DFT results

## (110) CsCl-type RhZn surface, 18.9-Å-thick slab
HSE06 results
computed bandgap: 0.00 eV

## In2Cu2Sn intermetallic in C2/c
HSE06 results
computed bandgap: 0.00 eV

## potassium tin hydride (KSnH) in P2_1/m, (010) facet, 6.9-Å-thick slab
r²SCAN+SOC results
computed bandgap: 1.52 eV

## magnesium copper aluminum germanide (Mg3CuAl3Ge2) in P-62m
HSE06 results
computed bandgap: 0.00 eV

## lanthanum gold oxide (LaAuO3) in P2_1/m, (100) facet, 11.4-Å-thick slab
HSE06 results
computed bandgap: 3.32 eV

## scandium zirconium aluminum carbide (Sc2ZrAlC) in P4/mmm
HSE06 results
computed bandgap: 0.00 eV

## ScAg2InO4 in P-3m1, (11-20) surface, 8.1 Å film
HSE06 results
computed bandgap: 2.17 eV

## La3Pt3Ni in Imm2, (100) surface, 8.1 Å film
HSE06 results
computed bandgap: 0.00 eV

## calcium tantalum niobium oxide (CaTaNb2O8) in Cm
PBEsol results
computed bandgap: 0.00 eV

## Sr2Cu2ZnO2S2 in I4/mmm
vdW-DF-cx results
computed bandgap: 0.97 eV
expt.: band gap 2.7 eV

## SnGe2SiSeS7 in P1
revPBE0 results
computed bandgap: 4.14 eV

## Ga4AlSb5 in I-4m2, (100) surface, 4.3 Å film
HSE06 results
computed bandgap: 1.52 eV
expt.: Al0.2Ga0.8Sb (alloy, F-43m): band gap 0.94 eV (300 K, cast ingot, p-type 8.6e17 to 2.8e18 cm-3, optical)

## (010) Fe2P2O7 surface in P2_1/c, 14.7-Å-thick slab
HSE06 results
computed bandgap: 3.46 eV

## zirconium titanium nitride (Zr3Ti2N5) in Immm
LDA results
computed bandgap: 0.00 eV

## AgSnGeSe4 in C2
HSE06 results
computed bandgap: 0.00 eV

## Hf2ZrScAl6 intermetallic in C2
PBEsol results
computed bandgap: 0.00 eV